According to r2SCAN+D4, ZnMn2O4 (zinc manganite) (space group I4_1/amd) has a volume of 11 Å³/atom. In the lab, it shows a volume of 10.80 Å³/atom (diffraction).
According to revPBE, rock salt strontium oxide (space group Fm-3m) has an elastic constant C33 of 144 GPa, an elastic constant C44 of 53.7 GPa and an elastic constant C66 of 53.7 GPa. Experiment gives it a C44 of 56 GPa (single crystal, single-crystal ultrasonics).